Cu3Au-type SnNi₃, +3% (001) biaxial strain by PET-MAD-S 1.6 (machine-learned potential) → volume per atom 13 Å³/atom [measured: unstrained SnNi3 (Pm-3m): volume 13.03 Å³/atom (diffraction)]
Sc4N3 (space group Pm-3m) by LAK → volume per atom 13 Å³/atom